Calculated properties

formula	symmetry	system	method	remark	result	measured
In8Hf2O15	C2/c	-	DFT (r2SCAN)	-	cell volume per atom 13.1 Å3/atom	-
AuSbTe	C2/c	(110) surface plane	r2SCAN+rVV10	-	valence band maximum below the vacuum level 4.88 eV	-
TlTe	Fm-3m	-	r2SCAN+rVV10	-	formation energy -0.22 eV/atom	TlTe (I4/mcm): formation enthalpy = -45 kJ/mol, or -0.233 eV per atom (at 298 K, by electromotive force measurements)
BaOs2B2	I4/mmm	-	DFT (r2SCAN)	-	shear elastic modulus 38 GPa; Young's modulus 101 GPa	-
wurtzite InAs	P63mc	-	r2SCAN+rVV10	-	r2SCAN phonon thermal conductivity in the a direction at room temperature from Boltzmann transport theory 24.11 W m-1 K-1; r2SCAN lattice thermal conductivity κ_L in the b direction at room temperature from the phonon Boltzmann equation 24.11 W m-1 K-1; κ_ph ∥ c (300 K, BTE, r2SCAN) 24.95 W m-1 K-1; κ-weighted median phonon MFP (r2SCAN, BTE, 300 K) 386.4 nm; isotopically pure average lattice thermal conductivity at room temperature (r2SCAN, BTE) 24.43 W m-1 K-1; Γ_4ph/Γ_total of heat-carrying phonons at room temperature (r2SCAN, BTE) 28.0 %	InAs (P63mc): thermal conductivity = 14 W/(m K) (nanostructure, 70 nm, along c, 295 K, 3-omega on suspended single nanowires)
TlGaO2	I-42d	-	r2SCAN+rVV10	-	magnetization M 0.00 Bohr magnetons per atom	-
Si3BAs5	C2/m	-	DFT (r2SCAN)	-	ρ 3.94 g/cc; formation energy with respect to competing phases 89 meV atom⁻¹; E_coh 3.88 eV/atom	-
Sc3ZnC	Pm-3m	(310) surface	DFT (r2SCAN)	-	electron work function 3.18 eV	-
Be3TeSe2	Cc	-	G0W0@r2SCAN (with r2SCAN's spin-orbit coupling added)	-	computed lowest direct energy gap at the G0W0 level including spin–orbit interaction 3.81 eV; lowest direct bandgap relative to the fundamental bandgap (one-shot GW with spin-orbit interaction) 0.32 eV	-
YMgAu4	F-43m	(211) surface plane	DFT (r2SCAN)	-	γ_surf 0.91 J/m^2	-
VO2F	Pmmn	-	r2SCAN+rVV10	-	ρ 3.29 g/cc; formation energy with respect to competing phases 77 meV atom⁻¹; E_coh 5.47 eV/atom	-
Mg2ZnBN3	P6_3/mmc	-	DFT (r2SCAN)	-	cell volume per atom 12.1 Å3/atom	-
AlTa2O6	P4_2/mnm	(110) surface plane	r2SCAN+rVV10	-	valence band maximum below the vacuum level 4.58 eV	-
La2Nd2O5	C2/m	-	r2SCAN, for the best-conducting or the mean polarisation	above a zero of ε1 at 0.25 eV that is too damped to count	energy of the first plasmon for the polarisation of highest conductivity or averaged over polarisations 2.06 eV	-
SbTe3	Im-3m	-	G0W0@r2SCAN	-	G0W0 electron lifetime at 2 eV 5.8 fs; hot-electron inelastic mean free path at 2 eV calculated with G0W0 7.3 nm; hot-electron inelastic mean free path at 5 eV calculated with G0W0 3.5 nm; quasihole lifetime at 2 eV from one-shot GW 7.5 fs; inelastic mean free path (IMFP) of 2 eV holes from G₀W₀ 8.1 nm	-
Zn3NiTi2O9	P3c1	(0001) surface plane, spin polarization neglected	DFT (r2SCAN)	may be polar	γ_surf 1.65 J/m^2	-
Zn3Se2S	Cc	-	DFT (r2SCAN)	-	ρ 4.94 g/cc; formation energy with respect to competing phases 5 meV atom⁻¹; E_coh 2.96 eV/atom	-
MgMnB4	Cmmm	(021) surface plane	DFT (r2SCAN)	-	electron work function 4.06 eV	-
TiBeC	P6_3/mmc	-	DFT (r2SCAN)	-	phonon-limited resistivity at room temperature along the most conductive direction (r2SCAN) 9.51 uOhm cm; r2SCAN electrical resistivity anisotropy ratio (max/min) 1.23; electron-phonon resistivity at 77 K in the Ziman approximation 0.39 uOhm cm; temperature coefficient of the phonon-limited resistivity at room temperature in r2SCAN 0.491 % per K; τ_Drude (300 K, r2SCAN) 35.4 fs; intraband plasma energy at the r2SCAN level 3.69 eV	-
SrZn3Al2	P6/mmm	-	DFT (r2SCAN)	-	formation energy -0.19 eV/atom	-
antiferroelectric orthorhombic NaNbO3	Pbcm	-	r2SCAN, of the electrons alone, at long wavelengths	-	linear birefringence 0.128; refr. index 2.220	-
LaWB4	Pbam	-	DFT (r2SCAN)	-	magnetization M 0.00 Bohr magnetons per atom	-
LaAlTeO6	P312	temperature: 300	Boltzmann equation in r2SCAN	-	directionally averaged lattice thermal conductivity κ_L at room temperature from the r2SCAN phonon BTE 8.30 W m-1 K-1; smallest principal value of the lattice thermal conductivity tensor at room temperature calculated with the r²SCAN functional 7.30 W m-1 K-1; anisotropy factor κ_lat(max)/κ_lat(min) at room temperature from the BTE with the r2SCAN meta-GGA 1.22; mean ratio of phonon line width to phonon frequency at room temperature (DFT-BTE, r2SCAN) 1.13 %; r2SCAN BTE coherent share of κ_lat at room temperature 2.22 %	-
Al2CN	Pm	-	DFT (r2SCAN)	-	cell volume per atom 11.3 Å3/atom	-